[HISS] TaAs (I41md), +0.5% strain applied along the [001] axis: total energy per atom referenced to zero strain = 0.314 meV atom⁻¹, stress along the uniaxial loading direction (positive for tension) = 1.190 GPa
[r2SCAN+D4] Sr3CuAg2As3 (R32), P = 2 GPa: DOS within ~0.2 eV of E_F = 0.131 states/eV per atom
[r2SCAN+D3(BJ)] RbLi2Bi (Fm-3m): formation energy per atom = -0.50 eV/atom
[PET-MAD-S 1.6 (machine-learned potential)] SnZn3Se3Te (R3m) (remark: without LO-TO splitting): highest optical phonon frequency at Γ = 215 cm^-1
[rMS-RPBEl] Pd3Zn (P-6m2), on the lattice of Cu3Zn: DOS within ~0.2 eV of E_F = 0.741 states/eV per atom, average Fermi velocity = 4.774 10⁵ m/s
[DFT-PBEsol] MgAuGa (F-43m): formation energy per atom = -0.42 eV/atom
[MACE-MPA-0 (machine-learned potential)] Cd2HgZn2S5 (R3m): cell volume per atom = 23.9 A^3/atom
[HSE12] AuLi (P213): calculated bandgap = 0.00 eV
[DFT-HSE06] Mg6SeTe5 (R3), +2% equibiaxial strain in (10-10): calculated bandgap = 2.92 eV
[DFT-PBEsol] LaRuGa5 (P4/mmm) (remark: without LO-TO splitting): highest optical phonon frequency at Γ = 237 cm^-1
[optB88-vdW] Cs2InBiIBr5 (P1): calculated bandgap = 0.86 eV
[DFT-PBEsol] Na2InNbO4 (I-42m): electron band mass = 0.60 m_0
[r2SCAN+D3(BJ)] ZrNBr (Pmmn): cell volume per atom = 21.5 A^3/atom; vs experimental value: volume 21.37 Å³/atom (diffraction)
[rev-vdW-DF2] GaAlTeS (P3m1): electron band mass = 0.20 m_0
[DFT-PBEsol] Ba4PIBr4 (Cm): one-third of the trace of the high-frequency dielectric tensor = 4.205, long-wavelength index of refraction (isotropic average) = 2.051
[DFT-r2SCAN] Ca2HgCuP2 (P-6m2): cell volume per atom = 20.8 A^3/atom
[EAM (force field)] NiCo3 (Pmmm): cell volume per atom = 11.1 A^3/atom
[DFT-HSE06] Mo2Ir (I4/mmm): calculated bandgap = 0.00 eV
[MACE-MPA-0 (machine-learned potential)] HfTi2O6 (Cm): lowest zone-center optical phonon frequency (negative if imaginary) = -143.6 cm^-1
[DFT-r2SCAN] Ir3In2Al (P4/mmm), +1.2% equibiaxial strain in (001): cell volume per atom = 15.8 A^3/atom
[PBEsol+DMFT] NbIr3 (Pm-3m), +1% strain applied along the [111] axis: maximum dynamically screened moment of a d shell in the paramagnetic state = 0.035 Bohr magnetons, largest unscreened (instantaneous) d-shell local moment = 1.692 Bohr magnetons, quasi-particle mass in units of the bare band mass = 1.011
[DFT-r2SCAN] Cd2MgCaSe4 (P2/m): formation energy per atom = -1.24 eV/atom
[DFT-HSE06] Rb3Cr3Se2S4 (P1): avg. distance from S to its 3 NNs = 2.469 Å
[SevenNet-0 (machine-learned potential)] AlTaO4 (I41md): cell volume per atom = 10.6 A^3/atom; vs experimental value: AlTaO4 (C2/m): volume 11.73 Å³/atom (diffraction)
[optB88-vdW] In4GaAsSb4 (Imm2), at 4.5 GPa: calculated bandgap = 0.00 eV
[r2SCAN+D3(BJ)] Al4Te3SeAt4 (P1), at 1 GPa: cell volume per atom = 34.5 A^3/atom
[DFT-HSE06] Sc3Sb2S (Immm), at the lattice parameters of Sc3As2S: DOS within ~0.2 eV of E_F = 0.262 states/eV per atom
[DFT-r2SCAN] Ga4In2PSb5 (P3m1), -2.4% equibiaxial strain in (11-20): (11-20) out-of-plane strain = 1.689 %
[DFT-HSE06] BaTiP2O8 (P-3m1): ρ_calc = 3.656 g/cm³, ⟨d_NN⟩ = 1.678 Å, a = 5.141 Å, c = 7.443 Å, average Ti-site bond length (6 nearest neighbors) = 1.921 Å
[vdW-DF-cx] SrO4Cl2 (Ccce) (remark: doubtful: it relaxed to a cell whose proportions differ from the given one's by over 8%): cell volume per atom = 15.5 A^3/atom; vs experimental value: volume 16.28 Å³/atom (293 K, diffraction)
[DFT-r2SCAN] Ga3PAs2 (I4/mmm), at the lattice parameters of In3PAs2: DOS within ~0.2 eV of E_F = 0.610 states/eV per atom
[DFT-HSE06] K4IBrCl2F4 (Amm2), -3% biaxial strain in the (001) plane: calculated bandgap = 3.22 eV